DFT results

PBEsol gives ordered Si₀.₅Sn₀.₅ (Fmmm) (biaxially strained by -3.6% in the (010) plane) (remark: without LO-TO splitting) a highest zone-center phonon frequency of 464 cm⁻¹.

PET-OMat-S (machine-learned potential) predicts that FeNaAs (P4/nmm) (uniaxially strained by +1% along [001]) (remark: without LO-TO splitting) has a highest zone-center phonon frequency of 275 cm⁻¹. When unstrained FeNaAs (P4/nmm) is measured, the highest zone-centre phonon is 281 cm⁻¹ (single crystal, polarised Raman scattering).

MACE-MPA-0 (machine-learned potential) gives NbLuS₄ (I4̄m2) (remark: without LO-TO splitting) a highest zone-center phonon frequency of 332 cm⁻¹.

PBE gives GaInSc₂O₆ (P3̄m1) (remark: without LO-TO splitting) a highest zone-center phonon frequency of 626 cm⁻¹.

PET-OMat-S+D3(BJ) (machine-learned potential) predicts that Cu₅AgCl₆ (P3m1) (remark: without LO-TO splitting) has a highest zone-center phonon frequency of 284 cm⁻¹.

PET-MAD-S 1.6 (machine-learned potential) predicts that ScIn3N4 (Pm-3m) (remark: without LO-TO splitting) has a highest zone-center phonon frequency of 502 cm⁻¹.

LDA predicts that ordered Cd₀.₅Hg₀.₅Se (P4̄m2) (biaxially strained by -3% in the (001) plane) (remark: without LO-TO splitting) has a highest zone-center phonon frequency of 195 cm⁻¹.

MACE-MPA-0 (machine-learned potential) predicts that HfTi₂O₅ (Cm) (remark: without LO-TO splitting) has a highest zone-center phonon frequency of 594 cm⁻¹.